Calculated properties

formula  space group  case  theory  remark  result  experimental value
Mg2C  Fm-3m  +3% biaxial strain in the (001) plane  DFT-PBEsol  -  calculated Eg (direct) 1.026 eV  -
nickel digermanide (NiGe2)  #58  -  r2SCAN+rVV10  -  average volume per atom 15 Å³/atom  -
MgYScIn  #216  -  PET-OMAD-S (machine-learned potential)  -  bulk modulus 55 GPa  -
Pb2CdSe2Te  P3m1  -  MACE-MPA-0 (machine-learned potential)  without LO-TO splitting  ω_max(Γ) 150 cm^-1  -
RbCeS2  #166  +2.4% uniaxial strain along [1-100]  MACE-MPA-0 (machine-learned potential)  -  energy relative to the unstrained structure 2.894 meV per atom; uniaxial stress σ (positive in tension) 1.296 GPa  -
Rb4AuI2Cl  #10  -  r2SCAN+D4  -  relative permittivity εr (electronic contribution, averaged over directions) 2.804; isotropically averaged refractive index n(λ → ∞) 1.675  -
Ba2Rh2Zn  R-3m  -1.6% biaxial strain in the (0001) plane  DFT (r2SCAN)  -  lattice strain Δd/d0 of the (0001) planes 0.298 %  -
InMoO4F  #12  +3% uniaxial strain along [001], other dimensions held  hybrid DFT (HSE06)  -  calculated Eg (direct) 5.536 eV  -
PNO  #9  +3% biaxial strain in the (001) plane  HSE12s  -  calculated Eg (direct) 7.293 eV  -
YbCo2  #227  +3% biaxial strain in the (001) plane  DFT (r2SCAN)  -  softest optical mode frequency at q = 0 (negative if unstable) 113.5 cm^-1  -
ZrPd2  #139  -  DFT-PBEsol  -  average DOS within approximately ±0.2 eV of the Fermi level 0.614 states/eV per atom; average Fermi velocity 3.859 10⁵ m/s  -
ordered Mg0.5Zn0.5S0.75Se0.25  #156  +1% uniaxial strain along [11-20]  DFT (r2SCAN)  -  energy relative to the unstrained structure 0.472 meV per atom; uniaxial stress σ (positive in tension) 0.685 GPa  -
GeSi11  #25  -  DFT-PBEsol  doubtful  electron band mass 0.26 m₀  -
Ta2Mo3C2N3  #156  -  DFT-PBEsol  -  calculated electronic band gap 0.0 eV  -
HfTaV2Ge2  #99  -  DFT (r2SCAN)  -  heat of formation -0.6 eV atom⁻¹  -
Hf4Si2CN  #164  -  hybrid DFT (HSE06)  -  average DOS within approximately ±0.2 eV of the Fermi level 0.292 states/eV per atom  -
Ca2Cu3Sb  R-3m  on the lattice of Ca2Pd3Sb  DFT (r2SCAN)  -  out-of-plane (c-axis) ρλ product 10.81 10⁻¹⁶ Ω m²  -
Ba2TiTaO6  P4/mmm  on the lattice of Ba2ZrTaO6  r2SCAN+D3(BJ)  -  average DOS within approximately ±0.2 eV of the Fermi level 0.280 states/eV per atom  -
rock salt lithium fluoride  -  +0.8% biaxial strain in the (110) plane  PET-OMat-S (machine-learned potential)  -  average volume per atom 8 Å³/atom  unstrained LiF (Fm-3m): volume = 8.17 Å³/atom (diffraction)
rock salt gallium(III) nitride  #225  +4.5% biaxial strain in the (110) plane  PET-OMat-S (machine-learned potential)  -  energy relative to the unstrained structure 54.71 meV per atom; mean biaxial stress (tension positive) 18.49 GPa  -
Mg2ZnO3  #156  at 12 GPa  DFT-PBEsol  without LO-TO splitting  ω_max(Γ) 631 cm^-1  -
CuHf2P3  P-4m2  -  hybrid DFT (HSE06)  -  average volume per atom 16 Å³/atom  -
ordered Cd0.5Hg0.25Zn0.25Se0.75S0.25  #25  +2.4% biaxial strain in the (001) plane  Stillinger-Weber (force field)  -  softest optical mode frequency at q = 0 (negative if unstable) 63.37 cm^-1  -
Sn3SeS5  #146  -2.25% uniaxial strain along [11-20]  PET-OMAD-S+D3(BJ) (machine-learned potential)  -  softest optical mode frequency at q = 0 (negative if unstable) 67.42 cm^-1  -
Zn2AsBr  #122  -  DFT (r2SCAN)  -  static dielectric constant κ 14  -
Ni2CuSn  #119  -  DFT (r2SCAN)  -  resistivity ρ at 300 K 9 μΩ cm  -
tetragonal lead titanium oxide  -  +1.5% biaxial strain in the (110) plane  DFT (r2SCAN)  doubtful: two programs disagree under PBEsol  lattice constant c 4.422 Å  unstrained PbTiO3 (tetragonal perovskite, P4mm): a = 3.904, c = 4.15 Å (298 K)
V2Co  I4/mcm  -  BLYP  -  average DOS within approximately ±0.2 eV of the Fermi level 1.228 states/eV per atom  -
CaHgCl2  #166  -  GLLB-SC  -  orientationally averaged effective hole mass (harmonic average) 1.512 m₀  -
BaMnSn  P4/nmm  -  DFT (r2SCAN)  -  net magnetization 0.0 μB/atom  -
Ga2C  #164  on the lattice of Al2C  DFT (r2SCAN)  -  mean nearest-neighbor separation 2.096 Å; mean bond length between the Ga site and its 3 nearest neighbours 2.096 Å  -
Au3NbSe2Te2  Cmm2  -  DFT (r2SCAN)  -  average volume per atom 29 Å³/atom  -